Computed values

revPBE gives orthorhombic VMgLiO4 in Cmcm a static dielectric constant of 10.4. Experiment gives VMgLiO4 (Cmcm) a static permittivity of 9.1 (microwave dielectric measurement).

r2SCAN+D3 predicts that double perovskite WZnBa2O6 has a static dielectric constant of 29.6. In experiments on it, the static permittivity is 29.1 (ceramic, at 6.8 GHz, sintered at 1330 C).

r2SCAN+rVV10 predicts that chalcopyrite CdSiAs2 has a static dielectric constant of 13.6.

r2SCAN+rVV10 predicts that zabuyelite (Li2CO3) in C2/c has a static dielectric constant of 5.3. Measurements on Li2CO3 (C2/c) find a static permittivity of 4.9 (291 K, at 200 kHz).

r2SCANh predicts that B1 KBr has a static dielectric constant of 4.8. Measurements on KBr (Fm-3m) find a static permittivity of 4.81.

GGA-PBE predicts that olivine MnLiPO4 has a static dielectric constant of 11.8.

r2SCAN+rVV10 predicts that Al2ZnO4 spinel in Fd-3m has a static dielectric constant of 8.5. Measurements on Al2ZnO4 (Fd-3m) find a static permittivity of 8.5 (microwave dielectric measurement).

r2SCAN, with HSE06's ε∞ predicts that spinel Cr2CdSe4 has a static dielectric constant of 11.3. In the lab, Cr2CdSe4 (Fd-3m) shows a static permittivity of 10.28 (spinel, 300 K).

HSEsol gives orthorhombic Ta2CaO6 in Pnma a static dielectric constant of 35.4. In the lab, Ta2CaO6 (phase not stated) shows a static permittivity of 21.2 (ceramic, sintered at 1600 C).

r²SCAN predicts that trigonal N6H24Sb4S3O12F12 in P3 has a static dielectric constant of 9.2. As measured, it has a static permittivity of 7.6 (single crystal, along a, independent of temperature).

PBE0 gives olivine-type MgLiPO4 a static dielectric constant of 7.5. Measurements on it find a static permittivity of 6.4 (ceramic, microwave, sintered at 950 C for 2 h).

GGA-PBEsol predicts that orthorhombic ScNdO3 in Pnma has a static dielectric constant of 24.9. As measured, ScNdO3 (Pnma) has a static permittivity of 27 (polycrystal, 298 K).